Computed values

DD-PBE0 gives RbCN (R3m) a calculated band gap E_g of 9.15 eV. HSE06 predicts that SrCaGe2N2 (P21/m) (2 + 2 superlattice) has a volume per atom of 17.1 Å³ per atom. r2SCAN+rVV10 predicts that TaMoS3Se (Pmc21) has a near-Fermi-level density of states (DOS, window half-width ≈ 0.4 eV) of 0.420 states/eV per atom. r²SCAN gives BaMgPb (Pnma) a volume per atom of 33.4 Å³ per atom. r²SCAN gives Pt2B (P6_3/mmc) a cell length a of 2.931 Å, a c lattice constant of 10.32 Å, a mass density of 17.35 g/cm3, an avg. NN distance r_NN of 2.184 Å and an average distance from Pt to its 3 nearest neighbors of 2.184 Å. OFR2 gives TaNbTe4 (P3m1) (2 + 2 superlattice) a near-Fermi-level density of states (DOS, window half-width ≈ 0.4 eV) of 0.754 states/eV per atom. PET-MAD-S 1.6 (machine-learned potential) predicts that InAl2NP2 (P3m1) has a bulk modulus B_0 of 94 GPa. HSE06 gives AgGa3AsPSe2 (Pm) (2 + 2 superlattice) a mass density of 5.174 g/cm3, an avg. NN distance r_NN of 2.436 Å, a cell length a of 7.903 Å, a b of 3.951 Å, a c lattice constant of 11.94 Å and a β (conventional cell) of 90.01 deg. PBEsol+SOC gives MnNi2Pd2Cu3 (P4mm) (1 + 1 superlattice) a near-Fermi-level density of states (DOS, window half-width ≈ 0.4 eV) of 0.956 states/eV per atom, a maximum atom-resolved spin moment of 3.311 μ_B and a highest atom-resolved orbital moment m_L in absolute value of 0.014 μ_B. PET-MAD-S 1.6 (machine-learned potential) gives Rh6IrPt (P4/mmm) (1 + 1 superlattice) a Voigt–Reuss–Hill shear modulus of 145.5 GPa, a Young's modulus (Voigt–Reuss–Hill average) of 367.0 GPa, a Poisson's ratio (Voigt–Reuss–Hill average) of 0.261, a longitudinal acoustic velocity (polycrystalline average) of 5.497 km s⁻¹, a transverse acoustic velocity v_T in polycrystalline form of 3.125 km s⁻¹ and a θ_D from the mean sound velocity of 429.2 K. HSE06 predicts that Cs2Au2TeSe (C2/m) (2 + 2 superlattice) has a formation energy of -0.83 eV/atom. r²SCAN gives Y4Zn2MgAl (P4/mmm) (1 + 1 superlattice) a volume per atom of 24.1 Å³ per atom. rev-vdW-DF2 predicts that Ru3AsP (P3m1) (1 + 1 superlattice) has a near-Fermi-level density of states (DOS, window half-width ≈ 0.4 eV) of 0.653 states/eV per atom. PET-OMat-S (machine-learned potential) predicts that ZrNbC (P-3m1) (2 + 2 superlattice) has a formation energy of -0.55 eV/atom. MS-PBEl predicts that Nb3Si (Pmmn) has a volume per atom of 16.7 Å³ per atom. Measurements on Nb3Si (Pm-3m) find a volume of 18.79 Å³/atom (diffraction). PET-MAD-S 1.6 (machine-learned potential) gives A15 Mo3Si a formation energy of -0.32 eV/atom. As measured, it has a formation enthalpy of -113 kJ/mol. HSE06 gives HfZrNi2Cu2Al2 (P3m1) (1 + 1 superlattice) a calculated band gap E_g of 0.00 eV. GGA-PBEsol predicts that La2NiPtCu4 (Pm) (1 + 1 superlattice) has a formation energy of -0.32 eV/atom. rSCAN gives MoBO4 (I-4) a maximum atom-resolved spin moment of 0.816 μ_B. rev-vdW-DF2 predicts that MnNiSe2 (P-4m2) has an optical reflectance for 589 nm light of 41.65 %, a refractive index at 589 nm of 2.974, an imaginary part of the refractive index at 589 nm of 2.144, a refractive index at 193 nm of 1.565 and an imaginary part of the refractive index at 193 nm of 1.343. r²SCAN gives TaNi3AlGa (Pmmm) (2 + 2 superlattice) a mass density of 10.01 g/cm3, an avg. NN distance r_NN of 2.491 Å, a cell length a of 2.904 Å, a b of 9.264 Å, a c lattice constant of 11.20 Å and an average distance from Al to its 8 nearest neighbors of 2.462 Å. SevenNet-l3i5 (machine-learned potential) gives Fe2CuCo2NiCdGa (P-4m2) (2 + 2 superlattice) a bulk modulus B_0 of 145 GPa. MACE-MPA-0 (machine-learned potential) predicts that LiHg2InSe2S2 (C2) (1 + 1 superlattice) has a bulk modulus B_0 of 36 GPa. r²SCAN predicts that In8BiSb (P-3m1) (1 + 1 superlattice) (remark: doubtful: differences from other cells or methods may come from unequal k-meshes, smearings or other settings) has a volume per atom of 27.5 Å³ per atom.